formula	space group	case	lab value	method	remark	result
Al₈Co₂Mn	Cmmm	-	-	DFT-r2SCAN	-	energy of formation -0.17 eV/atom
Y₄B₃	P3̄m1	-	-	DFT-r2SCAN	-	density 4.83 g/cm³; energy above competing phases 54 meV/atom; cohesive energy 5.36 eV/atom; states at Fermi level 0.39 per eV per atom
CuAu3Te4	C2/m	-	-	r²SCAN+rVV10	-	energy of formation 0.09 eV/atom
ZnFeAuSe3	P4/nmm	-	-	r²SCAN+rVV10	-	volume 22.8 Å³/atom
LaCmAu₂	Pbcm	-	-	DFT-r2SCAN	-	density 12.26 g/cm³; energy above competing phases 5 meV/atom; cohesive energy 4.50 eV/atom; states at Fermi level 0.58 per eV per atom
RhFeCa₂O₆	P2₁/c	-	-	r²SCAN+U	-	energy of formation -2.12 eV/atom
CrMgC₂O₆	C2/m	-	-	HSE06+D3	-	computed band gap 3.36 eV
Ti₂ZrC	P6₃/mmc	-	-	DFT-r2SCAN	-	energy of formation -0.53 eV/atom
MnCuP	Pnma	-	-	DFT-HSE06	-	computed least direct gap 0.63 eV
Cu₂Nd₂SrO₆	I4/mmm	-	-	DFT-HSE06	4f levels left out	computed band gap 2.93 eV
C₆Bi₁₁	P3̄m1	NM calculation	-	r²SCAN+rVV10	-	volume 26.2 Å³/atom
GdIBr	P63mc	-	-	r²SCAN+rVV10	-	density 6.08 g/cm³; energy above competing phases 12 meV/atom; cohesive energy 4.15 eV/atom
SnMgN₂	R3̄m	-	SnMgN2 (alloy, Fm-3m): band gap = 2.3 eV	DFT-r2SCAN	-	computed band gap 2.48 eV
CoO₂H	Pbcn	-	-	r²SCAN+rVV10	-	bulk modulus 269 GPa
Ti₂Ba₂Te₅	Pm	-	-	DFT-r2SCAN	the magnetic order is undecided	largest atomic moment 0.95 μB; magnetisation 0.08 T; size of the spin polarisation at Fermi level 68 %; lead of parallel spins over the best other order 0.0 meV per magnetic atom
SrRu₂SiBi₂	P4/nmm	-	-	DFT-r2SCAN	-	density 9.12 g/cm³; energy above competing phases 156 meV/atom; cohesive energy 4.35 eV/atom; states at Fermi level 0.63 per eV per atom
CaBiO₅P	P2₁/c	-	-	r²SCAN+rVV10	-	energy of formation -2.54 eV/atom
La5P3Te	C2/m	-	-	DFT-HSE06	-	net moment 0.10 μB/atom
AgCs₂Sb	Cmcm	-	-	DFT-r2SCAN	-	computed least direct gap 1.49 eV
NiMnTiHfSi₂	P2₁/m	-	-	r²SCAN+rVV10	-	energy of formation -0.79 eV/atom
InCoLaO₅	P1̄	-	-	r²SCAN+U	-	computed band gap 1.02 eV
AlMnTa	Cmcm	-	-	DFT-r2SCAN	-	energy of formation -0.31 eV/atom
U3N5	Fdd2	-	-	DFT-r2SCAN	-	largest atomic moment 0.94 μB; magnetisation 0.31 T; lead of parallel spins over the best other order 5 meV per magnetic atom
RuCrBa₂O₆	P6₃mc	-	-	DFT-r2SCAN	-	energy of formation -2.43 eV/atom
Al₄Mo₃VTi₈	Pmm2	-	-	DFT-r2SCAN	-	bulk modulus 142 GPa
IrZrS₄	P2/m	-	-	r²SCAN+rVV10	-	volume 19.8 Å³/atom
AuFeSr₂S₄	Pmc2₁	-	-	DFT-r2SCAN	-	energy of formation -1.37 eV/atom
Ag₂WMg	Fm3̄m	-	-	DFT-r2SCAN	-	net moment 0.00 μB/atom
Mn₃CaGe	I4/mmm	-	-	DFT-r2SCAN	-	volume 18.9 Å³/atom
Zn₅Te₃Se₂	P1	-	-	r²SCAN+rVV10	-	volume 25.7 Å³/atom
Fe₃WGe₄	R3	-	-	r²SCAN+rVV10	-	largest atomic moment 2.43 μB; magnetisation 0.73 T; size of the spin polarisation at Fermi level 23 %; lead of parallel spins over the best other order 18 meV per magnetic atom
Ga2TiS5	P-3m1	-	-	r²SCAN+rVV10	-	density 3.76 g/cm³; energy above competing phases 98 meV/atom; cohesive energy 4.28 eV/atom